DFT results

r2SCAN+D3(BJ) gives the point defect V(Cd)^{×} (site 5 of 5) in Cd5ZnS6 (Pm) (24-atom cell, from the pure elements) (remark: doubtful: it includes the strain energy of another functional's geometry) a formation energy of 4.5 eV.

MACE-MPA-0 (machine-learned potential) gives the point defect Ag(Cd) in ordered Cd0.4Zn0.6O (Imm2) (1 in 6) a substitution energy of 2.4 eV.

DFT-PBEsol gives ZrNi2 (I4/mmm) a volume of 14 Å³/atom. In experiments on ZrNi2 (Fd-3m), the volume is 13.84 Å³/atom (diffraction).

DFT-PBEsol gives the (10-10) surface of BaTiBi3 (P63/mmc) (6.5 Å film) a surface energy of 0.3 J/m2.

DFT-PBEsol gives ordered Si0.5Ge0.5O2 (Cmmm) a volume of 9 Å³/atom.

HSEsol predicts that the B-Ta2O5 (001) surface (10.7 Å film) has an electron affinity of 5.2 eV. When Ta2O5 (phase not stated) is measured, the electron affinity is 3.3 eV.

BEEF-vdW predicts that LaBr2 (R3m) has a density of states within about 0.2 eV of the Fermi level of 1.600 states/eV per atom and a mean Fermi velocity of 0.873 10⁵ m/s.

MS2 gives a neutral Na-on-Si antisite in NaLiSiH6 (P312) (72-atom cell, from the pure elements) (remark: doubtful: it includes the strain energy of another functional's geometry) a formation energy of 7.3 eV.

hybrid DFT (HSE06) predicts that GeBiGaTe4 (C2/m) (remark: doubtful: it includes the strain energy of another functional's geometry) has a formation energy of -0.1 eV/atom.

hybrid DFT (HSE06) gives SrZn2 (P63/mmc) (remark: doubtful: it includes the strain energy of another functional's geometry) a formation energy of -0.1 eV/atom.

DFT-PBEsol gives Li2CdSiTeSe3 (Cm) a bulk modulus of 35 GPa.

DFT (r2SCAN) predicts that the point defect Na(Ti) in CaTi2O4 (Cmcm) (25% Na) has a density of states within about 0.4 eV of the Fermi level of 0.063 states/eV per atom.

DFT-PBEsol predicts that Fe2CoPd9 (P4/mmm) has a density of states within about 0.4 eV of the Fermi level of 1.141 states/eV per atom, a spin polarisation near the Fermi level of -53.74 % and a largest spin moment on one atom of 3.288 μB.

HSE03 predicts that the point defect Co(As) (5-fold site) in Y2Ni4GeAs3 (P-4m2) (16.7% Co) has a density of states within about 0.4 eV of the Fermi level of 0.360 states/eV per atom, a spin polarisation near the Fermi level of -6.00 %, a net spin moment of the cell of 3.167 μB and a largest spin moment on one atom of 2.454 μB.

HLE16 predicts that a vanadium atom occupying a cadmium lattice site in CdCN2 (R-3m) (12.5% V) has a net spin moment of the cell of 2.999 μB and a largest spin moment on one atom of 2.912 μB.

DFT-PBEsol gives the point defect Ga(Si) (site 3 of 3) in Ti3Ta3Si4 (C2) (1 in 12) a substitution energy of 0.8 eV.